Compound; Symmetry; Case; expt.; Theory; Calculated band gap [eV]
triclinic W₂S₃Te; P1; -; -; HISS; 1.4
tetragonal Al₂ScInSb₄; I-4; on the lattice of InGaAl2Sb4; -; vdW-DF2; 0.8
monoclinic HgZn₄MgSe₄Te₂; Cm; -; -; DFT (r2SCAN); 1.3
cubic NaRbS; F-43m; -; -; HLE17; 3.3
monoclinic nitrogen; C2/c; at 2 GPa; N2 (Pa-3): optical gap 8.5 eV (film, 6 K, VUV absorption); HSE06+D3(BJ); 9.1
tetragonal Ru₅TaSi₄; P4/mmm; -; -; HSEsol; 0.0
tetragonal magnesium tin nitride; I-42d; -2% uniaxial strain along [100]; unstrained MgSnN2 (alloy, Fm-3m): band gap 2.3 eV; hybrid DFT (HSE06); 2.1
tetragonal Ir₂CaSiP; I4mm; on the lattice of CaCo2SiP; -; HISS; 0.0